Computed values

PET-OMAD-S+D3(BJ) (machine-learned potential) run on CsRbPdBr6 (F-43m) finished: Hill shear modulus = 10.21 GPa, E_VRH = 26.09 GPa, single-crystal elastic constant C11 = 28.37 GPa, single-crystal elastic constant C12 = 15.19 GPa, single-crystal elastic constant C44 = 13.68 GPa, maximum zone-centre vibrational frequency of the computational cell = 261.0 1/cm
MACE-MPA-0 (machine-learned potential) run on VWTa2Ge2Si6 (I4mm) finished: Hill shear modulus = 118.6 GPa, E_VRH = 290.8 GPa, maximum zone-centre vibrational frequency of the computational cell = 341.9 1/cm, mixing energy relative to WTaGeSi3 and VTaGeSi3 in the P4mm structure = -0.610 meV atom⁻¹
SevenNet-0+D3(BJ) (machine-learned potential) run on Ba6O2PbSn (P4/mmm) finished: Hill shear modulus = 17.02 GPa, E_VRH = 44.96 GPa, single-crystal elastic constant C11 = 63.49 GPa, single-crystal elastic constant C12 = 31.08 GPa, single-crystal elastic constant C13 = 31.05 GPa, single-crystal elastic constant C33 = 63.37 GPa
PET-MAD-S 1.6+D3(BJ) (machine-learned potential) run on AlAs6Ga4In (P3m1) finished: Hill shear modulus = 37.03 GPa, E_VRH = 93.40 GPa, single-crystal elastic constant C11 = 118.4 GPa, single-crystal elastic constant C12 = 44.17 GPa, single-crystal elastic constant C13 = 29.52 GPa, single-crystal elastic constant C33 = 143.5 GPa
SevenNet-0 (machine-learned potential) run on Li4H8O4Br3Cl (Pm) finished: Hill shear modulus = 11.80 GPa, E_VRH = 30.37 GPa, maximum zone-centre vibrational frequency of the computational cell = 3442 1/cm, mixing energy relative to LiH2OCl and LiH2OBr in the Cmcm structure = 0.401 meV atom⁻¹, Poisson's ratio (Voigt–Reuss–Hill average) = 0.287, aggregate compressional wave velocity VP = 4.019 km/s
GFN1-xTB (tight binding) run on C7Si6Sn (R3m) finished: Hill shear modulus = 125.7 GPa, E_VRH = 312.0 GPa, single-crystal elastic constant C11 = 397.3 GPa, single-crystal elastic constant C12 = 127.0 GPa
PET-OMat-S (machine-learned potential) run on C3HfN5Zr7 (Cm) finished: Hill shear modulus = 153.5 GPa, E_VRH = 377.9 GPa, maximum zone-centre vibrational frequency of the computational cell = 625.3 1/cm, mixing energy relative to HfZr7N8 and HfZr7C8 in the C2/m structure = -43.54 meV atom⁻¹, Poisson's ratio (Voigt–Reuss–Hill average) = 0.231, aggregate compressional wave velocity VP = 7.542 km/s
MACE-MPA-0 (machine-learned potential) run on wurtzite AlN finished: Hill shear modulus = 107.4 GPa, E_VRH = 267.7 GPa, single-crystal elastic constant C11 = 360.6 GPa, single-crystal elastic constant C12 = 132.9 GPa, single-crystal elastic constant C13 = 90.23 GPa, single-crystal elastic constant C33 = 262.2 GPa; vs expt.: shear modulus 130 GPa (polycrystal, ultrasonic), Young's modulus 300 GPa (ceramic, 95% purity, zero open porosity), C11 419 GPa (wurtzite, ultrasonics), C12 149 GPa, C13 100 GPa, C33 390 GPa (wurtzite, 300 K)
DFT-PBEsol run on AsIn4PSb2 (Pm) (remark: doubtful) finished: Hill shear modulus = 24.19 GPa, E_VRH = 62.51 GPa, Poisson's ratio (Voigt–Reuss–Hill average) = 0.292, Vickers hardness (empirical model) = 3.653 GPa, aggregate compressional wave velocity VP = 3.869 km/s, isotropic aggregate VS = 2.097 km/s
SevenNet-l3i5 (machine-learned potential) run on CCoMnTe (Pmn21) finished: Hill shear modulus = 34.90 GPa, E_VRH = 94.36 GPa
MACE-MPA-0 (machine-learned potential) run on CdIrO3 (Cmcm) finished: Hill shear modulus = 39.88 GPa, E_VRH = 109.4 GPa, Poisson's ratio (Voigt–Reuss–Hill average) = 0.371, aggregate compressional wave velocity VP = 4.417 km/s, isotropic aggregate VS = 1.999 km/s, Debye temperature from elastic constants = 295.3 K
MACE-MPA-0 (machine-learned potential) run on NbSiTa (P3m1) finished: Hill shear modulus = 26.83 GPa, E_VRH = 75.94 GPa, single-crystal elastic constant C11 = 171.0 GPa, single-crystal elastic constant C12 = 110.6 GPa, single-crystal elastic constant C13 = 156.2 GPa, single-crystal elastic constant C33 = 259.7 GPa
SevenNet-0 (machine-learned potential) run on NbO8Sc2Ta (Immm) finished: Hill shear modulus = 78.47 GPa, E_VRH = 205.3 GPa, maximum zone-centre vibrational frequency of the computational cell = 756.1 1/cm, Poisson's ratio (Voigt–Reuss–Hill average) = 0.308, aggregate compressional wave velocity VP = 7.153 km/s, isotropic aggregate VS = 3.764 km/s
GFN1-xTB (tight binding) run on luzonite-type Ga3InP4 finished: Hill shear modulus = 35.16 GPa, E_VRH = 90.77 GPa, mixing energy relative to InP and GaP in the F-43m structure = -97.55 meV atom⁻¹, Poisson's ratio (Voigt–Reuss–Hill average) = 0.291, Vickers hardness (empirical model) = 5.309 GPa, aggregate compressional wave velocity VP = 5.447 km/s
DFT-PBEsol run on Ge2O12Si3Zr (P1) finished: Hill shear modulus = 17.76 GPa, E_VRH = 42.72 GPa, maximum zone-centre vibrational frequency of the computational cell = 1094 1/cm, Poisson's ratio (Voigt–Reuss–Hill average) = 0.203, aggregate compressional wave velocity VP = 3.774 km/s, isotropic aggregate VS = 2.304 km/s
rVV10 run on Cl2P2TiZr (Pm) finished: Hill shear modulus = 19.00 GPa, E_VRH = 47.81 GPa, Poisson's ratio (Voigt–Reuss–Hill average) = 0.258
PET-OMAD-S (machine-learned potential) run on Cs3Rb3Cl3IBr2 (Cmm2) finished: Hill shear modulus = 8.60 GPa, E_VRH = 21.96 GPa, maximum zone-centre vibrational frequency of the computational cell = 118.1 1/cm, mixing energy relative to CsRbClBr and CsRbClI in the P4mm structure = 4.688 meV atom⁻¹
r2SCAN+rVV10 run on Au4LuSc3Sn4 (P-43m) finished: Hill shear modulus = 52.00 GPa, E_VRH = 133.5 GPa, maximum zone-centre vibrational frequency of the computational cell = 232.1 1/cm, mixing energy relative to ScAuSn and LuAuSn in the F-43m structure = 2.692 meV atom⁻¹, Poisson's ratio (Voigt–Reuss–Hill average) = 0.284, aggregate compressional wave velocity VP = 4.232 km/s
PET-OMAD-S+D3(BJ) (machine-learned potential) run on Al5AsP4 (R3m) finished: Hill shear modulus = 40.92 GPa, E_VRH = 105.6 GPa, single-crystal elastic constant C11 = 148.0 GPa, single-crystal elastic constant C12 = 57.34 GPa, single-crystal elastic constant C13 = 47.47 GPa, single-crystal elastic constant C33 = 156.7 GPa
DFT-r2SCAN run on MoO12W3 (Im-3m) finished: Hill shear modulus = 134.2 GPa, E_VRH = 341.4 GPa, maximum zone-centre vibrational frequency of the computational cell = 1038 1/cm, Poisson's ratio (Voigt–Reuss–Hill average) = 0.272, aggregate compressional wave velocity VP = 8.197 km/s, isotropic aggregate VS = 4.587 km/s
PET-OMat-S (machine-learned potential) run on AuCoSi2 (Pmn21) finished: Hill shear modulus = 28.78 GPa, E_VRH = 80.94 GPa
PET-OMAD-S (machine-learned potential) run on Ta2AsP (Imm2) finished: Hill shear modulus = 99.82 GPa, E_VRH = 255.1 GPa
MACE-MPA-0 (machine-learned potential) run on Na4SiGeO6 (Cm) finished: Hill shear modulus = 30.72 GPa, E_VRH = 78.42 GPa, maximum zone-centre vibrational frequency of the computational cell = 950.8 1/cm, mixing energy relative to Na2SiO3 and Na2GeO3 in the Cmc21 structure = 3.179 meV atom⁻¹, Poisson's ratio (Voigt–Reuss–Hill average) = 0.277, aggregate compressional wave velocity VP = 5.886 km/s
SevenNet-l3i5+D3(BJ) (machine-learned potential) run on KNa3Se2 (P-4m2) finished: Hill shear modulus = 9.90 GPa, E_VRH = 26.20 GPa, mixing energy relative to K2Se and Na2Se in the Fm-3m structure = 36.69 meV atom⁻¹
MACE-MPA-0 (machine-learned potential) run on Fe2Ni3Pt3 (P4mm) finished: Hill shear modulus = 97.05 GPa, E_VRH = 254.4 GPa, single-crystal elastic constant C11 = 318.5 GPa, single-crystal elastic constant C12 = 171.4 GPa, single-crystal elastic constant C13 = 182.8 GPa, single-crystal elastic constant C33 = 307.2 GPa
DFT-PBE run on Al2InN4Sc (Pm) finished: Hill shear modulus = 73.59 GPa, E_VRH = 190.5 GPa, maximum zone-centre vibrational frequency of the computational cell = 691.5 1/cm, mixing energy relative to InAlN2 and ScAlN2 in the Pmn21 structure = 10.31 meV atom⁻¹
PET-OMAD-S (machine-learned potential) run on zinc-blende GaAs (F-43m) finished: Hill shear modulus = 37.52 GPa, E_VRH = 94.08 GPa, single-crystal elastic constant C11 = 97.14 GPa, single-crystal elastic constant C12 = 46.93 GPa, single-crystal elastic constant C44 = 49.12 GPa; vs expt.: shear modulus 47 GPa (polycrystal, 298 K), Young's modulus 116 GPa, C11 118 GPa (cubic, single crystal, 298 K), C12 56.6 GPa (zincblende), C44 59.52 GPa (zincblende, single crystal, 298 K, adiabatic)
PET-OMat-S (machine-learned potential) run on In5P3Sb2 (R3m) finished: Hill shear modulus = 22.49 GPa, E_VRH = 57.87 GPa, single-crystal elastic constant C11 = 76.93 GPa, single-crystal elastic constant C12 = 28.68 GPa, single-crystal elastic constant C13 = 26.93 GPa, single-crystal elastic constant C33 = 88.30 GPa
MACE-MPA-0 (machine-learned potential) run on Cl4Cs3Rb (Im-3m) finished: Hill shear modulus = 8.64 GPa, E_VRH = 22.18 GPa, maximum zone-centre vibrational frequency of the computational cell = 119.5 1/cm, mixing energy relative to RbCl and CsCl in the Pm-3m structure = 6.110 meV atom⁻¹, Poisson's ratio (Voigt–Reuss–Hill average) = 0.284, aggregate compressional wave velocity VP = 2.813 km/s
Stillinger-Weber (force field) run on Cd3SSeTe (Cm) finished: Hill shear modulus = 28.69 GPa, E_VRH = 72.51 GPa
PET-MAD-S 1.6 (machine-learned potential) run on CdPbSeTe (R3m) finished: Hill shear modulus = 17.85 GPa, E_VRH = 47.56 GPa, single-crystal elastic constant C11 = 72.55 GPa, single-crystal elastic constant C12 = 38.37 GPa, single-crystal elastic constant C13 = 33.87 GPa, single-crystal elastic constant C33 = 69.14 GPa
SevenNet-0 (machine-learned potential) run on MgZn2Cd2O5 (Cm) finished: Hill shear modulus = 30.64 GPa, E_VRH = 84.05 GPa, maximum zone-centre vibrational frequency of the computational cell = 521.3 1/cm, mixing energy relative to MgZn4O5 and MgCd4O5 in the Cm structure = 9.656 meV atom⁻¹, Poisson's ratio (Voigt–Reuss–Hill average) = 0.372, aggregate compressional wave velocity VP = 5.254 km/s